Crystal; Space group; Case; Method; Remark; Result; measured
Mg5S4Te; I-4m2; -; PET-MAD-S 1.6 (machine-learned potential); -; formation energy -1.53 eV atom⁻¹; -
SnSi4C5; I-4m2; biaxially strained by +1.5% in the (100) plane; PBE; -; "lattice constant c 23.04 angstrom; density ρ 4.087 g/cc; average nearest-neighbor distance 1.945 angstrom; minimum distance from Sn to its nearest neighbors 2.150 angstrom; maximum first-shell Sn–neighbour separation r_max 2.158 angstrom; ε_zz (z normal to the (100) plane) -0.444 %"; -
RbKH4N2; Pm; -; LDA; -; m_e* 0.39 mₑ; -
BaSrHfSnO6; P4/nmm; -; PBEsol; -; formation energy -2.85 eV atom⁻¹; -
Rb4Br3Cl; Im-3m; -; WC; -; hole effective mass (harmonic mean over directions) 1.073 mₑ; -
RhSi (rhodium monosilicide); P21/c; biaxially strained by -2.25% in the (001) plane; PET-OMAD-S (machine-learned potential); -; "strain-induced change in total energy 14.55 meV/atom; average in-plane stress (tensile positive) -8.153 GPa"; -
Rb2Mn3HfF12; R-3m; -; PBE+U; -; volume 18.9 A^3/atom; -
Li4TeO5; P-1; -; MACE-MPA-0 (machine-learned potential); -; volume 9.6 A^3/atom; volume 9.12 Å³/atom (diffraction)
β-lithium orthophosphate; Pmn21; +2.4% uniaxial strain parallel to [001]; rSCAN; -; m_e* 0.60 mₑ; -
rhombohedral LaFeO3; R-3c; spins alternating (0001) planes; PBE; -; total magnetic moment per atom 0.00 μB/atom; LaFeO3 (orthorhombic perovskite, Pnma): saturation moment per atom 0.0088 μB (single crystal, in a saturating field, weak ferromagnetic moment of canted antiferromagnet, bulk)
B1 tantalum(IV) carbide; -; +1.5% uniaxial strain parallel to [001]; PBEsol; without LO-TO splitting; highest optical phonon frequency at Γ 567 1/cm; -
GaSBr; Pmmn; -; rVV10; -; volume 23.6 A^3/atom; -
Ba3RuMn2O9; R3m; -; PBEsol; -; total magnetic moment per atom 0.13 μB/atom; -
Ta2NbWMo2; Cmm2; -; r2SCAN; -; density of states within about 0.2 eV of the Fermi energy 0.683 states/eV per atom; -
WMoTe4; P21/m; uniaxial [010] strain of -3.6%, laterally clamped; RPBE; -; density of states within about 0.4 eV of the Fermi energy 0.310 states/eV per atom; -
CsCl-type cobalt monosilicide; Pm-3m; -; PBEsol; -; "density ρ 6.919 g/cc; average nearest-neighbor distance 2.385 angstrom; lattice constant a 2.754 angstrom; average distance from the Si site to its 8 nearest neighbors 2.385 angstrom"; CoSi (P213): density 6.582 g/cm³ (X-ray)
Pb4SSe2Te; C2/m; -; PBE; doubtful: it includes the strain energy of another functional's geometry; formation energy -0.50 eV atom⁻¹; -
In2Al2N3As; Cm; +1.2% uniaxial strain parallel to [010]; PBEsol; -; calculated energy band gap 0.00 eV; -
Fe13Pt3; P4/mmm; -; PBEsol; -; "density of states within about 0.4 eV of the Fermi energy 0.852 states/eV per atom; spin polarisation in the vicinity of the Fermi level -36.37 %; largest atomic spin magnetic moment 2.721 μB"; -
Cr2NbMoN4; P3m1; biaxially strained by +1.5% in the (0001) plane; PBEsol; -; "lattice constant a 2.823 angstrom; lattice constant c 10.74 angstrom; density ρ 7.812 g/cc; average nearest-neighbor distance 2.085 angstrom; minimum distance from Cr to its nearest neighbors 2.033 angstrom; maximum first-shell Cr–neighbour separation r_max 2.082 angstrom"; -
WCrGe2Si2; Amm2; biaxially strained by +2% in the (100) plane; PBE; -; calculated energy band gap 0.00 eV; -
AuAg3In3Ga; Amm2; -3% biaxial strain in the (010) plane; AM05; -; calculated energy band gap 0.00 eV; -
FeCl3 (iron trichloride); -; free-standing 2D crystal; LDA+U; -; ionisation energy 7.74 eV; -
cubic strontium titanium oxide; -; Pm-3m starting model; rigid-ion Morse (force field); -; "polycrystalline longitudinal sound velocity 7.676 km s⁻¹; v_t (polycrystal) 4.368 km s⁻¹; θ_D from the mean sound velocity 630.2 K"; longitudinal speed of sound 8.029 km/s (perovskite, 298 K, Hill average of single-crystal elastic constants, ultrasonic pulse), transverse speed of sound 4.78 km/s (perovskite structure, polycrystal), Debye temperature 689.6 K (perovskite, cubic, 298 K, from elastic constants, Hill average of single-crystal constants, ultrasonic pulse)
HgZnTe2; P-4m2; uniaxial [110] strain of -2.25%, laterally clamped; PBE+D4; -; lowest optical-branch frequency at the BZ center (negative for an imaginary mode) -98.09 1/cm; -
Fe2RhCo; P4/mmm; +3.38% shear strain between [100] and [001]; PBE; -; total magnetic moment per atom 2.14 μB/atom; -
ScInAl2O6; R3; -; WC; -; hole effective mass (harmonic mean over directions) 2.140 mₑ; -
NiAs-type molybdenum mononitride; -; -; LDA; -; "density of states within about 0.2 eV of the Fermi energy 0.458 states/eV per atom; average Fermi velocity 7.190 10⁵ m/s"; -
Sb2STe2; R3m; at a pressure of 1.5 GPa; PBE+D3; -; lowest optical-branch frequency at the BZ center (negative for an imaginary mode) 55.34 1/cm; -
V2Nb3CN4; Immm; -; PET-OMAD-S (machine-learned potential); -; formation energy -1.06 eV atom⁻¹; -
Hf2RuNiSi2; R-3m; at a pressure of 1.5 GPa; LDA; -; volume 16.4 A^3/atom; -
IrCo2; P3m1; -1% biaxial strain in the (0001) plane; PET-OMat-S (machine-learned potential); -; "strain-induced change in total energy 3.536 meV/atom; average in-plane stress (tensile positive) -4.632 GPa"; -